Calculated properties

trigonal Cr2Se3 in #163, (0001) in-plane biaxial strain of +1% by r2SCAN meta-GGA → electronic DOS in a window of about ±0.4 eV centered on the Fermi energy 0.159 states/eV per atom, spin polarization near the Fermi level 88.38 %, highest spin moment of any atom 3.243 μB, E(ε) − E(0) 1.567 meV/atom, ⟨σ∥⟩ (tension positive) 1.277 GPa [experiment: unstrained Cr2Se3 (R-3): ordered moment 2.6 μB (for Cr, 6.5 K, quoted from the magnetic structure study of Adachi et al.)]
cubic HfO6Sr2Zr in #225, at the lattice parameters of Sr2ZrTiO6 by r2SCAN+rVV10 → theoretical energy band gap 4.2 eV
In6WO12 in R-3, +1.6% biaxial strain in the (10-10) plane by r2SCAN meta-GGA → E(ε) − E(0) 4.584 meV/atom, ⟨σ∥⟩ (tension positive) 3.840 GPa
Mo4ZrSTe9 in Cm by r2SCAN+rVV10 → volume per atom 26 Å³/atom
tetragonal CoIr9Ru2 in #123, (100) in-plane biaxial strain of +1% by GGA-PBEsol → electronic DOS in a window of about ±0.4 eV centered on the Fermi energy 1.016 states/eV per atom, spin polarization near the Fermi level -1.19 %, E(ε) − E(0) 5.392 meV/atom, ⟨σ∥⟩ (tension positive) 6.307 GPa
monoclinic CsSe2V in #15, NM calculation by DFT-LDA → electronic DOS in a window of about ±0.4 eV centered on the Fermi energy 0.686 states/eV per atom
Ir2CoPdSi2 in P3m1, -2% biaxial strain in the (0001) plane by HSE06 hybrid DFT → theoretical energy band gap 0.0 eV
trigonal SSeTe4Zn6 in #156 by r2SCAN meta-GGA → effective mass of electrons 0.16 m_e
orthorhombic CdPb3SSe3 in #38, Pm-ordered by M06 → theoretical energy band gap 1.2 eV
tetragonal Au2Ti in #139, shear strain of +2.4% between the [100] and [001] directions by r2SCAN meta-GGA → electronic DOS in a window of about ±0.2 eV centered on the Fermi energy 0.455 states/eV per atom, Fermi velocity averaged over the Fermi surface 3.368 10⁵ m/s, spin polarization near the Fermi level 44.48 %, highest spin moment of any atom 0.406 μB, E(ε) − E(0) 2.269 meV/atom, shear stress component 1.765 GPa
Sc2Te3 in R-3c by B1WC → theoretical energy band gap 1.0 eV
tetragonal PuSb in #123 by WC → theoretical energy band gap 0.0 eV
orthorhombic AlF5Na2 in #71, at the lattice parameters of Ag2AlF5 by GGA-PBEsol → Debye characteristic temperature from elastic data 433.7 K
monoclinic Pt2Se6Sn in #12, -1% axial strain in the [010] direction by rev-vdW-DF2 → volume per atom 23 Å³/atom
tetragonal SSeZn2 in #115 by PBEsol+U+D4 → hole effective mass (harmonic mean over directions) 0.313 m_e
alpha-Mg2V2O7 in P21/c, -3% uniaxial strain along [010] by PET-OMAD-S (machine-learned potential) → min. optical phonon freq. at Γ (imag. as negative) 107.1 1/cm